DFT results

* LaMnF5 [C2/c]: r²SCAN (remark: not the ground state) largest local magnetic moment (spin contribution) 4.380 μ_B
* FeNiTe [P-3m1], sheet, 2 layers: r2SCAN+rVV10 (remark: doubtful: differences from other cells or methods may come from unequal k-meshes, smearings or other settings) largest local magnetic moment (spin contribution) 2.959 μ_B
* MgSnFeF6 (100) surface [C2], 5.3 Å film: PBEsol largest local magnetic moment (spin contribution) 3.329 μ_B
* Gd2OS2 [P21/c]: PBEsol largest local magnetic moment (spin contribution) 6.848 μ_B
* Sr3HfFe2O9 [P-3m1], ruthenium atom occupying an iron lattice site (RuFe), 1 in 6: r2SCAN+rVV10 (remark: doubtful: the cells may differ in a second way, such as a distortion that only some of them made, so their differences needn't come from the stated change) largest local magnetic moment (spin contribution) 3.730 μ_B
* OsHCl6 [C2/m]: LDA largest local magnetic moment (spin contribution) 0.001 μ_B
* CrAuF6 [R-3]: r²SCAN largest local magnetic moment (spin contribution) 2.244 μ_B
* NiGaO3, (001) film, about 9 Å thick ({0001} on the underlying hexagonal axes), with Sc for the outermost Ga: SCAN+rVV10 largest local magnetic moment (spin contribution) 1.465 μ_B
* Sc2CrF8 (110) surface [C2/m], 10.2 Å film: r2SCAN+rVV10 largest local magnetic moment (spin contribution) 3.257 μ_B
* AgCuF6 [R-3], (11-20) surface, 5.2 Å film: PBEsol (remark: doubtful) largest local magnetic moment (spin contribution) 0.000 μ_B
* ScBi2AlO6 [P21/c], silicon atom occupying a bismuth lattice site (SiBi), 1 in 8: PBEsol (remark: doubtful: differences from other cells or methods may come from unequal k-meshes, smearings or other settings) largest local magnetic moment (spin contribution) 0.173 μ_B
* PrZnSbO [P4/nmm]: MVS largest local magnetic moment (spin contribution) 1.875 μ_B
* trirutile Ta2VO6 (100) surface, 7.1 Å film: PBEsol (remark: not the ground state) largest local magnetic moment (spin contribution) 1.836 μ_B
* MgFeCr3AlO8 [R3m]: HSE06 (remark: not the ground state) largest local magnetic moment (spin contribution) 3.662 μ_B
* CuZrF6 (100) surface [C2/m], 8.6 Å film: r²SCAN largest local magnetic moment (spin contribution) 0.812 μ_B
* wolframite NiWO4: HLE16 (remark: not the ground state) largest local magnetic moment (spin contribution) 1.520 μ_B [lab value: ordered moment = 2.25 μB (single crystal, for Ni, single-crystal neutron diffraction)]
* MgFeRhPt [F-43m]: PBEsol largest local magnetic moment (spin contribution) 3.259 μ_B
* NaLiMn2Cl6 [R3]: DD-RSH-CAM largest local magnetic moment (spin contribution) 4.689 μ_B
* AuCoO2 (11-20) surface [R-3m], 12.9 Å film: HSE06 largest local magnetic moment (spin contribution) 2.904 μ_B
* Cs2RbFeF6 (110) surface [Fm-3m], 6.5 Å film: HSE06 largest local magnetic moment (spin contribution) 4.230 μ_B
* Cs2TlMnCl6, (110) film, about 8 Å thick (on the ordered crystal's own axes): r²SCAN largest local magnetic moment (spin contribution) 3.736 μ_B
* ScGa2CrO6 [R3]: B3PW91 largest local magnetic moment (spin contribution) 2.864 μ_B
* ZrVO4 [C2/m]: PBEsol largest local magnetic moment (spin contribution) 0.749 μ_B
* CrGaSe3 [Cmc21]: PBE0-1/3 largest local magnetic moment (spin contribution) 3.194 μ_B